Computed values

formula	symmetry	case	measured	theory	result
trigonal WHf4Se6Te4	P3m1	-	-	r²SCAN+rVV10	formation energy per atom -1.05 eV per atom
monoclinic C12H8AgN5O3	C2	at 4.5 gigapascals	C12H8AgN5O3 (C2) at ambient pressure: volume = 11.46 Å³/atom (293 K, diffraction)	PET-OMat-S+D3(BJ) (machine-learned potential)	volume 9.1 Å^3/atom
Ge2HgS2Te	P-3m1	-	-	r²SCAN+rVV10	DOS within ~0.2 eV of E_F 0.146 states/eV per atom
tetragonal NbVO5	P4/nmm	-0.75% axial strain in the [100] direction	-	rev-vdW-DF2	volume 13.4 Å^3/atom
tetragonal Ag2NiFe	P4mm	fixed FeNiCu2 cell	-	DFT (LDA)	computed VBM–CBM gap 0.00 eV
MgMo5Se8	F-43m	-	-	DFT-r2SCAN	volume 21.6 Å^3/atom
orthorhombic ZnCdBeSe3	Imm2	-3.6% axial strain in the [010] direction	-	DFT-r2SCAN	computed smallest valence-to-conduction band gap at the same k-point 1.769 eV
HfAg5	P4/mmm	-	-	DFT-PBEsol	reflectance at 589 nm 76.48 %; refractive index at 589 nm 1.175; imaginary refractive index (193 nm) 1.521
cubic Ir2FeMg	Fm-3m	-	-	DFT-r2SCAN	magnetic moment 1.05 μ_B/atom
C2H10BN	P21/c	-	-	PBEsol+D3(BJ)	computed VBM–CBM gap 6.25 eV
Rb2CdSnTe4	I-42m	-	-	PET-OMAD-S (machine-learned potential)	volume 35.2 Å^3/atom
orthorhombic Sc2S3 (discandium trisulfide)	Fddd	+2.4% biaxial strain in (001), no Poisson relaxation	unstrained Sc2S3 (Fddd): band gap = 2.78 eV	DD-PBE0	computed VBM–CBM gap 2.06 eV